Simulation summary

monoclinic MgSeO3 (magnesium selenite) [#15], (001)-oriented surface by DFT (r2SCAN) → surface formation energy 0.48 J/m2
tetragonal CaAg8Zn4 [#139] by DFT (PBEsol) → G-modulus 29 GPa, elastic modulus 79 GPa
hexagonal BiZr4Te3(20-21) surface [#187] by r2SCAN+D4 → surface formation energy 1.01 J/m2
monoclinic TmY3Bi8Ta4O28 [#10] by DFT (r2SCAN) → atomic volume 14.5 Å³ per atom
triclinic Bi8In4Nb3ReO28 [#1] by DFT (r2SCAN) → G-modulus 44 GPa, elastic modulus 113 GPa
orthorhombic Cu2CdSiSe4 [#31] by an optimally tuned hybrid (PBE-based) → tuned SR EXX fraction 26.3 %, spread Ω of the Wannier function used in the optimal tuning 4.59 Å²
tetragonal Sr3FeTiO7 [#107] by r2SCAN+U → ΔE_f -2.90 eV per atom
cubic MgAu7(110) surface [#225] by r2SCAN+rVV10 → surface formation energy 1.30 J/m2
rhombohedral HfZrN2 [#166] by DFT (r2SCAN) → G-modulus 160 GPa, elastic modulus 400 GPa
half-Heusler LiAlSi by hybrid DFT (HSE06) → atomic volume 17.2 Å³ per atom [observed: volume 17.38 Å³/atom (diffraction)]
tetragonal Cd4MnTe4Se [#82] by r2SCAN+rVV10 → G-modulus 13 GPa, elastic modulus 37 GPa
orthorhombic Mn2Pt5Al [#55] by DFT (r2SCAN) → atomic volume 14.8 Å³ per atom
alpha-boron(10-11) surface [#166] by DFT (r2SCAN) (remark: may be polar) → surface formation energy 2.39 J/m2
monoclinic NaZn2O(BO3) [#14] by DFT (r2SCAN) → ΔE_f -1.99 eV per atom
tetragonal FeIr8(301) surface [#139], slab: large by DFT (r2SCAN) → meta-GGA (r2SCAN) adsorption energy for *O 0.29 eV
W54B [P4/mmm], no spin by DFT (r2SCAN) → volumetric mass density 19.00 g/cm3, atomization energy per atom 7.90 eV per atom, N(E_F) 0.396 per eV per atom
monoclinic NaAsS2 [#14] by r2SCAN+rVV10 → G-modulus 11 GPa, elastic modulus 29 GPa
orthorhombic Ba2MgAsP(001) surface [#36] by DFT (r2SCAN) (remark: may be polar) → surface formation energy 0.69 J/m2
MnP-type nickel monosilicide [#62] by DFT-LDA → net magnetization 0.00 μ_B/atom
orthorhombic MgSiSbP [#24] by DFT (r2SCAN) → atomic volume 25.0 Å³ per atom
orthorhombic Y6Al3O(111) surface [#36] by DFT (r2SCAN) → surface formation energy 1.10 J/m2
orthorhombic TbCuGa2 [#63] by DFT (r2SCAN) (remark: 4f moments left out) → net magnetization 0.00 μ_B/atom
orthorhombic SrLaPt [#59] by DFT (r2SCAN) → ΔE_f -0.85 eV per atom
tetragonal Cd2SnSiP4 [#82], Ti(Sn) center by the study of a defect (r2SCAN, against HSE06's band edges) → defect formation energy for a midgap Fermi level, minimized over the allowed atomic chemical potentials 1.24 eV, ΔH_f of the defect at E_F = E_VBM + E_g/2 on its energetically preferred site, in its most favorable growth limit 1.24 eV
CdGaBO4 [Pnma] by hybrid DFT (HSE06) → ΔE_f -1.93 eV per atom
triclinic Sb7(AsF6)F34 [#2] by hybrid DFT (HSE06) → computed bandgap energy 6.02 eV
monoclinic SnGe4O9 [#5] by DFT (r2SCAN) → net magnetization 0.00 μ_B/atom
tetragonal Zr3Si2(310) surface [#127] by DFT (r2SCAN) → surface formation energy 2.14 J/m2
orthorhombic KSi3As3(010) surface [#55] by DFT (r2SCAN) → ionisation energy 4.11 eV
beta-CsBiS2(001) surface by r2SCAN+rVV10 → surface formation energy 0.36 J/m2
YScSe2 [R3m] by HSE06 with spin-orbit coupling → computed bandgap energy 0.00 eV
rhombohedral Zr3C2 [#166] by OFR2 → volumetric mass density 6.36 g/cm3, N(E_F) 0.37 per eV per atom